{"formula": "dhcp La", "sg": "P63/mmc", "xc": "PBE", "V/N [Å3/atom]": 37.4, "expt.": "volume 37.42 Å³/atom (diffraction)"}
{"formula": "tetragonal LaYScAlO6", "sg": "I-4", "xc": "PBEsol", "V/N [Å3/atom]": 11.5}
{"formula": "orthorhombic Cd5S2Se2Te", "sg": "Imm2", "xc": "PBEsol", "V/N [Å3/atom]": 27.8}
{"formula": "monoclinic MgCdZnO3", "sg": "Cm", "xc": "r²SCAN", "V/N [Å3/atom]": 13.2}
{"formula": "trigonal SiC2", "sg": "P-3m1", "xc": "non-SCC DFTB (tight binding)", "V/N [Å3/atom]": 9.3}
{"formula": "rhombohedral CdZnSSe", "sg": "R3m", "xc": "Stillinger-Weber (force field)", "V/N [Å3/atom]": 23.6}
{"formula": "inverse perovskite Sc3InN", "xc": "SevenNet-l3i5 (machine-learned potential)", "V/N [Å3/atom]": 17.9, "expt.": "volume 17.60 Å³/atom (diffraction)"}
{"formula": "triclinic Li2CuW2O8", "sg": "P-1", "xc": "PBE", "V/N [Å3/atom]": 11.3, "expt.": "volume 10.64 Å³/atom (diffraction)"}
{"formula": "CuInHfO4", "sg": "Imma", "xc": "MACE-MPA-0 (machine-learned potential)", "remark": "doubtful: the cells may differ in a second way, such as a distortion that only some of them made, so their differences needn't come from the stated change", "V/N [Å3/atom]": 12.7}
{"formula": "CsK2RbI2Br2", "sg": "I-4m2", "xc": "PBE", "V/N [Å3/atom]": 47.9}
{"formula": "wurtzite CdSe", "sg": "P63mc", "xc": "Stillinger-Weber (force field)", "V/N [Å3/atom]": 27.7, "expt.": "volume 28.05 Å³/atom (diffraction)"}
{"formula": "Al3AsPSb", "sg": "C2221", "xc": "r²SCAN", "V/N [Å3/atom]": 24.1}
{"formula": "trigonal Ta2TiC3", "sg": "P-3m1", "xc": "PBEsol", "V/N [Å3/atom]": 10.7}
{"formula": "rhombohedral YScAl2O6", "sg": "R32", "xc": "SevenNet-l3i5 (machine-learned potential)", "V/N [Å3/atom]": 10.1}
{"formula": "Mg8SnSi2Ge", "sg": "I4/mmm", "xc": "PBE", "V/N [Å3/atom]": 22.7}
{"formula": "monoclinic InBiSb6Te12", "sg": "Pm", "xc": "PBE+D3", "V/N [Å3/atom]": 33.1}
{"formula": "orthorhombic TiTa2Al9", "sg": "Fmmm", "xc": "PET-OMat-S (machine-learned potential)", "V/N [Å3/atom]": 15.9}
{"formula": "InMo", "sg": "Pm-3m", "xc": "PBEsol", "V/N [Å3/atom]": 17.3}
{"formula": "RbAlHf2S5O", "sg": "Amm2", "xc": "PBE", "V/N [Å3/atom]": 23.2}
{"formula": "monoclinic MgZnCd3O5", "sg": "Cm", "xc": "SevenNet-l3i5 (machine-learned potential)", "V/N [Å3/atom]": 15.0}
{"formula": "monoclinic CoGe", "sg": "C2/m", "xc": "PBEsol", "V/N [Å3/atom]": 12.8}
{"formula": "tetragonal Zn3BN3", "sg": "P4/mmm", "xc": "PBE", "V/N [Å3/atom]": 10.7}
{"formula": "monoclinic AlGa3O6", "sg": "Cm", "xc": "WC", "V/N [Å3/atom]": 10.4}
{"formula": "tetragonal Ru2CoPtAl4", "sg": "P4/mmm", "xc": "PBEsol", "V/N [Å3/atom]": 13.0}
{"formula": "TiWO4", "sg": "Pc", "xc": "PET-OMat-S (machine-learned potential)", "V/N [Å3/atom]": 11.0}
{"formula": "hexagonal WMo2N3", "sg": "P-6m2", "xc": "PET-MAD-S 1.6 (machine-learned potential)", "V/N [Å3/atom]": 10.1}
{"formula": "hexagonal CaReH9", "sg": "P63/mmc", "xc": "PET-OMAD-S (machine-learned potential)", "V/N [Å3/atom]": 7.9}
{"formula": "orthorhombic SrZrO3", "sg": "Imma", "xc": "rigid-ion Morse (force field)", "V/N [Å3/atom]": 14.1, "expt.": "SrZrO3 (Pnma): volume 13.79 Å³/atom (diffraction)"}
{"formula": "orthorhombic V4Co2Ni2Si3Ge", "sg": "Fmm2", "xc": "PBE", "V/N [Å3/atom]": 13.7}
{"formula": "orthorhombic SnGe", "sg": "Fmmm", "xc": "SevenNet-0 (machine-learned potential)", "V/N [Å3/atom]": 24.1}
{"formula": "monoclinic Al3GaP3As", "sg": "Cm", "xc": "LDA", "V/N [Å3/atom]": 20.6}
{"formula": "Ga4As3Sb", "sg": "Pmm2", "xc": "GFN1-xTB (tight binding)", "V/N [Å3/atom]": 25.3}